DFT results

We ran r2SCAN on SnSbTe2 in R-3m, #166 and found that its average volume per atom is 31 Å3/atom. When Zr2BTe in P63/mmc, #194 is calculated with r²SCAN+rVV10, the average volume per atom is 19 Å3/atom. We ran r2SCAN on pyrostilpnite Ag3SbS3 and found that its average volume per atom is 22 Å3/atom. Measurements on Ag3SbS3 (P21/c) find a volume of 21.49 Å³/atom (diffraction). When GaTeCl in P213, #198 is calculated with r²SCAN+rVV10, the average volume per atom is 28 Å3/atom. Experiment gives GaTeCl (Pnnm) a volume of 28.80 Å³/atom (diffraction). When ZnFeRbAs2 in I-4m2, #119 is calculated with r2SCAN, the average volume per atom is 24 Å3/atom. We ran r²SCAN+rVV10 on BaNa2Rb2P2 in R-3m, #166 and found that its average volume per atom is 33 Å3/atom. When MgCdS4C4N4 in P21, #4 is calculated with r2SCAN, the average volume per atom is 29 Å3/atom. When OsLa3 in Cmcm, #63 is calculated with r2SCAN, the average volume per atom is 32 Å3/atom. We ran r²SCAN+D4 on MoTeSO8 in P3m1, #156 and found that its average volume per atom is 13 Å3/atom. We ran r²SCAN+rVV10 on K4Po3 in P63mc, #186 and found that its average volume per atom is 46 Å3/atom. When GaRb3Te3 in P63/m, #176 is calculated with r2SCAN, the average volume per atom is 50 Å3/atom. We ran r2SCAN on Zn2SiO4 phase II and found that its average volume per atom is 11 Å3/atom. When Zn2SiO4 (R-3) is measured, the volume is 12.46 Å³/atom (diffraction). We ran r2SCAN on L11 PdAg in R-3m and found that its average volume per atom is 16 Å3/atom. We ran r²SCAN+rVV10 on Li5SbO5 in C2/m and found that its average volume per atom is 9 Å3/atom. In the lab, Li5SbO5 (C2/m) shows a volume of 9.64 Å³/atom (diffraction). We ran r2SCAN on Li2GeS3 in C2/m, #12 and found that its average volume per atom is 21 Å3/atom. When ZnCl2 in Pna21, #33 is calculated with rev-vdW-DF2, the average volume per atom is 25 Å3/atom. Measurements on ZnCl2 (P21/c) find a volume of 25.33 Å³/atom (diffraction). When Sc4Ru3Cl2 in I4/mmm is calculated with r²SCAN+rVV10, the average volume per atom is 18 Å3/atom. We ran r²SCAN+rVV10 on VAgK2S4 in Fddd, #70 and found that its average volume per atom is 25 Å3/atom. When it is measured, the volume is 26.18 Å³/atom (diffraction). We ran r²SCAN+rVV10 on BiF3 in Fm-3m, #225 and found that its average volume per atom is 11 Å3/atom. Experiment gives it a volume of 12.10 Å³/atom (295 K, diffraction). We ran r²SCAN+rVV10 on BiBF6 in P21, #4 and found that its average volume per atom is 13 Å3/atom. When BaTeS3 in Pnma, #62 is calculated with r2SCAN, the average volume per atom is 29 Å3/atom. When BePbF4 in Pnma, #62 is calculated with r2SCAN, the average volume per atom is 13 Å3/atom. In experiments on it, the volume is 12.91 Å³/atom (diffraction). When BaRaSb in I4/mmm, #139 is calculated with r²SCAN+rVV10, the average volume per atom is 45 Å3/atom. When Pd2Nb in Immm, #71 is calculated with r²SCAN+rVV10, the average volume per atom is 15 Å3/atom.